At the GGA-PBE level, trigonal In2GaAlSb4 (P3m1, no. 156) shows a density of 5.077 g/cm³, a mean distance to the nearest neighbour of 2.757 Å, a lattice constant a of 4.530 Å, a lattice constant c of 14.97 Å and a mean distance from the Sb site to its 4 nearest neighbours of 2.786 Å.
According to GGA-PBEsol, tetragonal CsRe2P2 (I4/mmm, no. 139) has a lowest optical phonon at the zone centre (negative if imaginary) of 63.54 cm⁻¹.
According to GGA-PBE, monoclinic ScNbVMo (Pm, no. 6) (uniaxial [100] strain of +2.25%, laterally clamped) has a mean distance to the nearest neighbour of 2.714 Å, a shortest distance from Sc to its first shell of neighbours of 2.804 Å and a longest distance from Sc to its first shell of neighbours of 3.550 Å.
According to PBE0, BaTiO3 (Amm2) (+3% uniaxial strain along [010]) has a theoretical band gap of 4.51 eV. In experiments on unstrained BaTiO3 (tetragonal, P4mm), the band gap is 3.2 eV (approximate).
At the LDA level, trigonal HfSSe (P3m1, no. 156) (+1% equibiaxial strain in (0001)) (remark: without LO-TO splitting) shows a top optical phonon of 299 cm⁻¹.
According to AM05, cubic CuIn2 (Fm-3m, no. 225) has an energy of formation of 0.04 eV per atom.
At the LDA level, beta-GaS (P63/mmc) (remark: without LO-TO splitting) shows a top optical phonon of 372 cm⁻¹. Experimentally, GaS (P63/mmc) has a highest zone-centre phonon of 359.9 cm⁻¹ (β, 298 K, A1g mode, Raman).
At the BLYP level, Pt6GeSi2 (P-62m) shows a theoretical band gap of 0.00 eV.
At the GGA-PBEsol level, Ni2MgGe (Fm-3m) (on the lattice of Ni2MgSn) shows a theoretical band gap of 0.00 eV.
According to EAM (force field), cubic Ta (tantalum metal) (Fm-3m, no. 225) has a volume of 18.6 Å³ per atom. Experimentally, Ta (P-421m) has a volume of 18.41 Å³/atom (diffraction).
At the GGA-PBEsol level, LiMg14Hf (Amm2) shows a volume of 22.1 Å³ per atom.
At the GGA-PBEsol level, hexagonal Zn4InScO7 (P6_3/mmc, no. 194) (at the lattice parameters of Zn4InGaO7) shows a theoretical band gap of 1.40 eV.